First-principles data

Task: estimate the r2SCAN meta-GGA result for Th2N2S (space group P-3m1, trigonal) (temperature: 300).
Answer: highest principal lattice thermal conductivity (LTC) at 300 K from an r2SCAN phonon BTE calculation 20.31 W/(m K), minimum over directions of the lattice thermal conductivity κ_l at 300 K from r2SCAN Boltzmann transport 10.53 W/(m K), ratio of κ_L in the most conductive direction to that in the least conductive at 300 K (Boltzmann transport, r²SCAN) 1.93, isotropic average of the lattice thermal conductivity tensor at 300 K without isotopic disorder (phonon Boltzmann equation, r2SCAN meta-GGA) 17.08 W/(m K), mean phonon Γ/ω at 300 K (r2SCAN BTE) 0.7 % and Wigner coherence term as a fraction of the total lattice thermal conductivity at 300 K (r2SCAN, Boltzmann transport) 0.0 %

Task: estimate the r2SCAN+rVV10 result for trigonal K2GeF6.
Answer: total magnetic moment per atom 0.00 μ_B/atom

Task: estimate the r2SCAN meta-GGA result for KIO3 (space group Pc).
Answer: calculated energy band gap 3.45 eV
As measured, KIO3 (P1) has an optical gap of 4.02 eV (single crystal, 298 K, optical absorption edge).

Q: What does r2SCAN meta-GGA give for lanthanum cobalt nitride (LaCoN3) (space group C2/m, monoclinic)?
A: The heat of formation is -0.61 eV atom⁻¹.

Task: estimate the r2SCAN meta-GGA result for intermetallic Tm6Zn23 (space group Fm-3m, cubic).
Answer: calculated density 8.70 g/cc, energy relative to competing phases 13 meV/atom and density of states at the Fermi level 0.29 per eV per atom

Task: estimate the an independent-particle absorption spectrum (r2SCAN, shifted to G0W0's gap) result for lithium calcium tin antimonide (LiCa3SnSb) (space group Pmc2_1, orthorhombic) (gap: G0W0, wavelength: 1064, thickness: 500).
Answer: calculated absorption onset relative to the band gap 0.05 eV, refractive index at 1064 nm 3.60 and birefringence at a wavelength of 1064 nm 0.054

Q: What does r2SCAN+rVV10 give for ZnWO4 (space group P2/c)?
A: The static dielectric constant ε_0 is 17.2.
Experimentally, it has a static permittivity of 15 (microwave permittivity).

Task: estimate the r2SCAN meta-GGA result for lead zinc telluride (PbZn4Te5) (space group P3m1, trigonal).
Answer: calculated density 6.09 g/cc, energy relative to competing phases 29 meV/atom and cohesive energy per atom 2.53 eV atom⁻¹

Q: What does r2SCAN+rVV10 give for bismuth platinum iodide (BiPtI) (space group P4/nmm, tetragonal)?
A: The total magnetic moment per atom is 0.00 μ_B/atom.

Q: What does r2SCAN meta-GGA give for calcium scandium cobalt silicide (CaScCo4Si4) (space group P4/mmm, tetragonal)?
A: The minimum plasma energy over polarizations is 3.49 eV, the solar absorptivity of a planar surface is 46 %, the plasmonic figure of merit −ε′/ε″ at 633 nm is 0.08, the R(633 nm) is 47 %, the T_vis (daylight, 10 nm thick film) is 38 % and the ΔR between polarizations at 633 nm is 6 points.

Q: What does r2SCAN, averaged at 300 K give for Ag2ZnSiO4 (space group Pc, monoclinic)?
A: The direction-averaged hole mass is 4.84 mₑ.

Task: estimate the r2SCAN meta-GGA result for KClO3 phase II (space group R3m, rhombohedral).
Answer: calculated density 2.51 g/cc, energy relative to competing phases 112 meV/atom and cohesive energy per atom 2.93 eV atom⁻¹
In the lab, KClO3 (P21/m) shows a density of 2320 kg/m³ (298 K).

Task: estimate the r2SCAN, of the electrons alone, at long wavelengths result for Ba3La8CdSe16 (space group P-4).
Answer: optical birefringence 0.058 and refr. index 2.789

Task: estimate the r2SCAN meta-GGA result for silver mercury vanadium oxide (Ag3HgVO4) (space group P1, triclinic).
Answer: calculated smallest direct band-gap energy E_g,dir 1.82 eV

Q: What does r2SCAN meta-GGA give for LiSr2NCl2 (space group P-3m1, trigonal)?
A: The calculated Kane energy at the minimum direct band gap is 0.26 eV.

Task: estimate the r2SCAN meta-GGA result for lithium calcium palladium hydride (LiCa2PdH6) (space group Fm-3m, cubic).
Answer: atomic volume 10.0 Å^3/atom

Task: estimate the r2SCAN meta-GGA result for Zn3MoN4 (space group Pmn21).
Answer: calculated density 5.95 g/cc and energy relative to competing phases -129 meV/atom

Task: estimate the HSE06 hybrid DFT result for cesium tin iodide (CsSnI3) (space group Pmmm, orthorhombic).
Answer: calculated smallest direct band-gap energy E_g,dir 1.97 eV

Q: What does r2SCAN meta-GGA give for scandium chromium oxide (Sc2Cr3O12) (space group Pbcn, orthorhombic)?
A: The high-frequency relative permittivity is 3.63, the frequency of the lowest-lying optical mode is 24 1/cm, the frequency of the highest optical mode at the Γ point (LO–TO splitting included) is 1066 1/cm, the largest principal Born effective charge of Sc is 6.15 e and the largest principal refractive index is 1.93.

Task: estimate the rev-vdW-DF2 result for Cs2AuCl4 (space group P-1).
Answer: atomic volume 32.8 Å^3/atom

Q: What does r2SCAN meta-GGA give for silver mercury aluminum selenide (Ag2HgAl2Se5) (space group Cm, monoclinic)?
A: The total magnetic moment per atom is 0.00 μ_B/atom.

Q: What does r2SCAN meta-GGA give for paraelectric SrBi2Ta2O9 (space group I4/mmm, tetragonal)?
A: The hole effective mass in the heaviest direction is 9.34 mₑ, the energy separation to the next band at the valence band maximum is 0.07 eV, the smallest vertical gap to the next band up among states near the conduction band edge is 0.00 eV and the minimum splitting between the top two valence bands near the VBM is 0.00 eV.

Q: What does r2SCAN meta-GGA give for niobium gallium carbide (Nb2Ga2C) (space group R-3m, rhombohedral)?
A: The heat of formation is -0.47 eV atom⁻¹.

Task: estimate the r2SCAN, from the Fermi surface result for niobium molybdenum oxide (Nb2MoO3) (space group P4/mmm, tetragonal).
Answer: average plasma frequency 4.53 eV